Computed values

We ran GGA-PBE on CaNi5SrZn5 (Cmm2, #35) (-3% [100] uniaxial strain) and found that its V/N is 15.8 Å³/atom. When Co3Fe3Pt2 (Pmmm, #47) (+1.5% [100] uniaxial strain) is calculated with GGA-PBEsol, the V/N is 12.1 Å³/atom. We ran PET-OMAD-S (machine-learned potential) on AlB5GaInN8 (Pm, #6) and found that its V/N is 8.2 Å³/atom. When Ba2O9SrTi3 (Pmm2, #25) is calculated with rigid-ion Morse (force field) (remark: doubtful), the V/N is 12.6 Å³/atom. When Cu2GePbSe4 (I-4, #82) is calculated with PET-OMat-S+D3(BJ) (machine-learned potential), the V/N is 25.0 Å³/atom. We ran GGA-PBE on TeZn and found that its V/N is 29.5 Å³/atom. Experiment gives TeZn (F-43m) a volume of 28.22 Å³/atom (diffraction). When AlCrMn2N (P4/mmm, #123) is calculated with DFT-LDA, the V/N is 10.2 Å³/atom. When ordered MgIn0.5Ga1.5O4 (R-3m, #166) ((0001) biaxial strain, ε = +1.6%) is calculated with MACE-MPA-0 (machine-learned potential), the V/N is 11.6 Å³/atom. When BaSrHfSnO6 (F-43m) is calculated with MACE-MPA-0 (machine-learned potential), the V/N is 14.3 Å³/atom. When Cu2F6LiSc (Fm-3m, #225) (at p = 6 GPa) is calculated with r²SCAN, the V/N is 11.0 Å³/atom. We ran PBE+D3(BJ) on Br2F2Ti (Cmmm, #65) and found that its V/N is 24.5 Å³/atom. We ran DFT-LDA on Al2NP (P3m1, #156) ((0001) biaxial strain, ε = +2%) and found that its V/N is 15.1 Å³/atom. We ran GGA-PBEsol on Mg4Se4SnTe (R3m, #160) and found that its V/N is 23.0 Å³/atom. When O6PbSrTi2 (Fm-3m, #225) (+2% [001] uniaxial strain) is calculated with GGA-PBEsol, the V/N is 12.1 Å³/atom. We ran r²SCAN on GePtTa (P4/nmm, #129) (at p = 6 GPa) and found that its V/N is 16.4 Å³/atom. We ran GGA-PBEsol on ordered In0.8Al0.2As (Cm, #8) (-3% [010] uniaxial strain) and found that its V/N is 26.7 Å³/atom. When ordered ZnS0.5Se0.5 (P3m1, #156) ((0001) biaxial strain, ε = -1.5%) is calculated with revPBE+D3, the V/N is 20.3 Å³/atom. When K2Cd2Cl3I3 (P-4m2) is calculated with GGA-PBE, the V/N is 38.7 Å³/atom. We ran GFN1-xTB (tight binding) on ordered Ge0.125Si0.875 (R3, #146) ((0001) biaxial strain, ε = -4.5%) and found that its V/N is 19.3 Å³/atom. When BaHfInSi2 (Cmmm, #65) is calculated with GGA-PBE, the V/N is 24.5 Å³/atom. When AgH4NaPd (I-4m2, #119) is calculated with GGA-PBE, the V/N is 11.7 Å³/atom. When CNi2S2Te (P21, #4) ((001) biaxial strain, ε = +1%) is calculated with GGA-PBE, the V/N is 16.1 Å³/atom. We ran PET-OMat-S (machine-learned potential) on ordered In0.6Al0.4Sb (R3m, #160) (at p = 1.5 GPa) and found that its V/N is 32.8 Å³/atom. When AsCoRu (P4/nmm, #129) is calculated with PET-OMat-S (machine-learned potential), the V/N is 13.3 Å³/atom.